DFT results

| Formula | Symmetry | experimental value | Functional | Remark | Calculated band gap [eV] |
|---|---|---|---|---|---|
| K6YbBr8 (potassium ytterbium bromide) | Fm-3m, #225 | - | DFT-HSE06 | - | 2.78 |
| Sr5CaTe6 (strontium calcium telluride) | C2/m, #12 | - | DFT-HSE06 | - | 2.42 |
| LiAg2NpCl8 | P2/m | - | DFT-HSE06 | - | 0.09 |
| Pr2I6O18 | P21/c, #14 | - | DFT-r2SCAN | 4f levels left out | 3.94 |
| Cu2Mn3CrP6O24 | P1, #1 | - | DFT-HSE06 | - | 2.11 |
| NbVO4 (niobium vanadium oxide) | I41/a, #88 | - | DFT-HSE06 | - | 2.49 |
| CsKFe2Br8 | P-1 | - | DFT-HSE06 | - | 3.04 |
| CuAlSe2 (copper aluminum selenide) | P42/m, #84 | CuAlSe2 (phase not stated): band gap = 2.72 eV (78 K, direct, A transition, absorption) | DFT-HSE06 | - | 3.39 |
| CePuRh2P2 (cerium plutonium rhodium phosphide) | P-3m1, #164 | - | DFT-r2SCAN | - | 0.00 |
| BaCO3 | C2/c, #15 | - | DFT-HSE06 | - | 6.34 |
| C15H15ClF3NO3S | P-1, #2 | - | r²SCAN+rVV10 | - | 2.94 |
| Y6Pd5Zn | Cmmm | - | DFT-r2SCAN | - | 0.00 |
| CaSnSe2 (calcium tin selenide) | P4/nmm, #129 | - | DFT-HSE06 | - | 0.63 |
| CaMgSi | P21/m | CaMgSi (Pnma): band gap = 0.26 eV (photoemission) | DFT-HSE06 | - | 0.46 |
| NiZrS2 | Pnma | - | DFT-HSE06 | - | 0.53 |
| Rb3PtO2 | Pnnm | - | r²SCAN+rVV10 | - | 0.32 |
| NiReF6 | R-3 | - | DFT-HSE06 | - | 4.00 |
| Cs2CaMgP2 (cesium calcium magnesium phosphide) | P-4m2, #115 | - | DFT-HSE06 | - | 2.16 |
| CdK2GeSe4 | I-4, #82 | - | DFT-HSE06 | - | 2.49 |
| Na2CeHfSe4 (sodium cerium hafnium selenide) | P2/m, #10 | - | r²SCAN+rVV10 | - | 0.00 |
| SrBaH3Br | P3m1, #156 | - | DFT-HSE06 | - | 3.03 |
| LaRhPdSn2 | P4/nmm | - | DFT-HSE06 | - | 0.00 |
| Zr8O3N2 | C2/m, #12 | - | DFT-HSE06 | - | 0.00 |
| HfSnO4 (hafnium tin oxide) | Cmmm, #65 | - | DFT-HSE06 | - | 4.12 |
| HgZnTe2 | I-42d | - | DFT-HSE06 | - | 1.05 |
| C12H8F3N3O | P-1 | - | DFT-HSE06 | - | 3.71 |
| intermetallic Mg2IrAg | Fm-3m, #225 | - | DFT-r2SCAN | - | 0.00 |
| intermetallic VW7 | R-3m, #166 | - | DFT-r2SCAN | - | 0.00 |
| Cs3Ce2BiTe6 (cesium cerium bismuth telluride) | C2/m, #12 | - | DFT-HSE06 | - | 2.70 |
| RbNaPa2S5 (rubidium sodium protactinium sulfide) | I4/mcm, #140 | - | r²SCAN+rVV10 | - | 0.00 |
| CaSr2TeO6 | R-3, #148 | CaSr2TeO6 (monoclinic double perovskite, P21/c): band gap = 3.75 eV (ceramic, UV-vis diffuse reflectance) | DFT-HSE06 | - | 5.39 |
| KTl2InBr4 (potassium thallium indium bromide) | P2/m, #10 | - | DFT-HSE06 | - | 2.33 |